| crystal | symmetry | case | method | remark | result | observed |
|---|---|---|---|---|---|---|
| ZrS₂(001) surface | P2₁/c | d_slab = 12.4 Å | HSE06@PBE | - | theoretical E_gap 2.0 eV | bulk ZrS2 (C6, P-3m1): band gap 1.68 eV (indirect) |
| Cu | Fm3̄m | - | PET-OMat-S (machine-learned potential) | - | mean atomic volume 12 Å³/atom | volume 11.79 Å³/atom (293 K, diffraction) |
| W4S5Te3 | Pm | neutral S vacancy (site 1 of 5), 24-atom cell | PBE+D3(BJ) | - | theoretical occupied-unoccupied gap 0.000 eV | - |
| PtSnS₂Se₂ | Pm | two-dimensional crystal, 3L | DFT (PBE) | doubtful | electron affinity χ 4.4 eV | - |
| SnTi₂HfO₈ | Imm2 | - | MACE-MPA-0+D3(BJ) (machine-learned potential) | - | mean atomic volume 11 Å³/atom | - |
| cubic Mg₂Si | - | neutral antisite Si on the Mg sublattice (Si_Mg), calculated in a cell of 24 atoms | DFT (PBEsol) | - | theoretical occupied-unoccupied gap 0.000 eV | - |
| cubic KBH4 | F-43m | (110) surface, 9.4 Å film | hybrid DFT (HSE06) | - | theoretical E_gap 6.4 eV | - |
| SnGe₄SeTe₄ | R3m | - | PET-MAD-S 1.6 (machine-learned potential) | - | mean atomic volume 28 Å³/atom | - |
| SnSi₂Ge₃(112̄0) surface | P3m1 | film thickness: 8.0 Å, termination: H | hybrid DFT (HSE06) | - | theoretical E_gap 1.8 eV | - |
| MoWS₄ | P6̄m2 | at a (0001) biaxial strain of -3% | HSEsol | - | theoretical largest energy gap near the Fermi level 1.394 eV; theoretical occupied-unoccupied gap 1.394 eV | unstrained MoWS4 (alloy, P63/mmc): band gap 1.4 eV (photoluminescence at ambient conditions) |
| Bi-I(112̄0) surface | - | d_slab = 4.6 Å | PBEsol+D3(BJ) | - | electron work function 4.1 eV | Bi (R-3m): work function 4.17 eV (mean of literature values, contact potential) |
| GeSi₂N₄ | P2₁/m | - | DFT (PBE) | - | mean atomic volume 11 Å³/atom | - |
| LiSbSe₂ | P4/nmm | - | r²SCAN+D3(BJ) | doubtful: it includes the strain energy of another functional's geometry | E_f -0.7 eV atom⁻¹ | - |
| ε-InAu₃(100) surface | - | d_slab = 9.4 Å | DFT (r2SCAN) | doubtful: it includes the strain energy of another functional's geometry | γ_surf 0.7 J/m2 | - |
| MoWTe₄ | Pmma | two-dimensional crystal, 1L | rSCAN | doubtful: it includes the strain energy of another functional's geometry | E_f -0.2 eV atom⁻¹ | - |
| In₄PAsSb₂ | R3m | neutral P monovacancy (V_P), calculated in a cell of 32 atoms | DFT (PBEsol) | doubtful | total spin moment per cell 0.495 Bohr magnetons; largest local magnetic moment (spin contribution) 0.038 Bohr magnetons | - |
| C15 Ni₂Zr | - | substitutional Fe impurity at the Ni site (Fe_Ni), x_Fe = 25% | DFT (PBEsol) | doubtful | largest local magnetic moment (spin contribution) 0.958 Bohr magnetons | - |
| LiNbO3 | C2/m | - | MACE-MPA-0 (machine-learned potential) | - | mean atomic volume 13 Å³/atom | LiNbO3 (R3c): volume 10.63 Å³/atom (293 K, diffraction) |
| In₃P₂As | I4̄m2 | substitutional Te impurity at the As site (Te_As), sublattice concentration 1/5 | DFT (PBE) | doubtful: it includes the strain energy of another functional's geometry | substitution energy E_sub 0.5 eV | - |
| C54 TiSi₂(010) surface | Fddd | d_slab = 4.1 Å | DFT (PBE) | - | mean nearest-neighbour distance 2.483 angstrom; slab thickness between the outermost nuclei 3.081 angstrom; shortest interatomic distance 2.456 angstrom | - |
| AlGaMnCr₃(110) surface | P4mm | d_slab = 4.1 Å | DFT (PBEsol) | - | electron work function 4.9 eV | - |
| Al₂Ti(001) surface | I4₁/amd | d_slab = 6.0 Å | DFT (PBEsol) | - | electron work function 4.4 eV | - |
| CdI₂ | R3m | two-dimensional crystal, 3L | PBE+D3(BJ) | - | energy of cleavage 0.2 J/m2 | - |
| SnGeO₄(010) surface | Cmmm | d_slab = 13.1 Å | PW91 | doubtful: it includes the strain energy of another functional's geometry | γ_surf 1.0 J/m2 | - |
| Y2CH2 | P-3m1 | Si substituting for C, 1 in 6 | vdW-DF-C09 | doubtful: it includes the strain energy of another functional's geometry | substitution energy E_sub 0.9 eV | - |
| Ti2NbN3 | P-3m1 | - | MACE-MPA-0 (machine-learned potential) | - | incompressibility 271 GPa | - |
| Si₂CGe(112̄0) surface | P3m1 | d_slab = 7.1 Å | DFT (PBE) | - | ionization potential 4.7 eV | - |
| trigonal SrGe₂ | - | substitutional Ba impurity at the Sr site (Ba_Sr), sublattice concentration 1/9 | DFT (r2SCAN) | doubtful: it includes the strain energy of another functional's geometry | substitution energy E_sub 0.1 eV | - |
| PdNi4 | R-3m | - | DFT (PBEsol) | - | mean atomic volume 11 Å³/atom | - |
| HfZrSi2O8 | I-4m2 | neutral Si vacancy (site 2 of 2), 36-atom cell | DFT (PBEsol) | - | mean outward relaxation of the nearest neighbours around the defect 0.042 angstrom; max. displacement of host atoms 0.082 angstrom | - |
| YInN2 | P4/mmm | (110) surface, 4.8 Å film | DFT (PBE) | - | electron work function 3.6 eV | - |
| Al₂GaAs₃(112̄0) surface | P3m1 | d_slab = 8.0 Å | DFT (LDA) | - | theoretical direct gap Eg,dir 1.359 eV | - |